{"compound": "SiO2", "space_group": "P1", "system": "-3.6% biaxial strain in the (001) plane", "method": "PBE0@PBE", "computed smallest direct gap [eV]": 8.370, "experiment": "unstrained SiO2 (P42/mnm): optical gap 8.75 eV (single crystal, 290 K, optical absorption threshold)"}
{"compound": "Ga₃AlAs₄", "space_group": "Pmm2", "system": "-1% equibiaxial strain in (100)", "method": "GGA-PBEsol", "longest Ga–neighbour distance in the first coordination sphere [Å]": 2.448, "out-of-plane strain normal to (100) [%]": 0.601}
{"compound": "Hg3SSe2", "space_group": "P-3m1", "system": "on the lattice of Cd3SSe2", "method": "LDA", "computed energy gap [eV]": 0.00}
{"compound": "RbK₃Cr₂F₁₂", "space_group": "P-4m2", "method": "PBE+U", "maximum spin magnetic moment on a single atom [μ_B]": 2.010}
{"compound": "Co2BiNO6", "space_group": "Cmcm", "method": "r²SCAN", "magnetic moment [Bohr magnetons per atom]": 0.00}
{"compound": "Zr₃CrN₄", "space_group": "Pm-3m", "system": "using the HfZr₃N₄ cell parameters", "method": "GGA-PBEsol", "magnetic moment [Bohr magnetons per atom]": 0.40}
{"compound": "FeCoB", "space_group": "Ima2", "system": "-1.5% equibiaxial strain in (001)", "method": "GGA-PBEsol", "volume per atom [A^3/atom]": 8.4}
{"compound": "TiTaWCo9", "space_group": "P3m1", "method": "r²SCAN", "lattice parameter a [Å]": 5.045, "lattice parameter c [Å]": 6.179, "density [g cm⁻³]": 11.50, "average distance from each atom to its closest neighbor [Å]": 2.504, "minimum first-shell distance around Co [Å]": 2.498, "longest Co–neighbour distance in the first coordination sphere [Å]": 2.546}
{"compound": "Nb₄TiCN₄", "space_group": "R3m", "method": "r²SCAN", "lattice parameter a [Å]": 3.097, "lattice parameter c [Å]": 38.35, "density [g cm⁻³]": 7.625, "average distance from each atom to its closest neighbor [Å]": 2.174, "minimum first-shell distance around Nb [Å]": 2.166, "longest Nb–neighbour distance in the first coordination sphere [Å]": 2.263}
{"compound": "NaBaZrBiO₆", "space_group": "F-43m", "system": "+1.2% equibiaxial strain in (001)", "method": "PET-MAD-S 1.6+D3(BJ) (machine-learned potential)", "strain energy per atom [meV per atom]": 4.231, "mean in-plane normal stress in the tension-positive convention [GPa]": 3.895}
{"compound": "AgHg2GaO4", "space_group": "P2/m", "method": "MACE-MPA-0 (machine-learned potential)", "lowest Γ-point phonon frequency excluding acoustic modes (imaginary reported as negative) [cm⁻¹]": 49.94}
{"compound": "CoF2", "space_group": "P42/mnm", "system": "-1.6% biaxial strain in the (001) plane", "method": "LDA", "remark": "without LO-TO splitting", "maximum zone-center phonon frequency (no LO-TO splitting) [cm⁻¹]": 490}
{"compound": "MgSi2O4", "space_group": "Imma", "method": "MACE-MPA-0 (machine-learned potential)", "remark": "without LO-TO splitting", "maximum zone-center phonon frequency (no LO-TO splitting) [cm⁻¹]": 755}
{"compound": "Sc₂GaN₃", "space_group": "P-3m1", "method": "vdW-DF-C09", "computed energy gap [eV]": 0.77}
{"compound": "PdCoSi2", "space_group": "Pmn21", "method": "MACE-MPA-0 (machine-learned potential)", "volume per atom [A^3/atom]": 13.2}
{"compound": "CdSn2ZnO4", "space_group": "P4mm", "system": "at 3 GPa", "method": "PBE+D3(BJ)", "volume per atom [A^3/atom]": 15.0}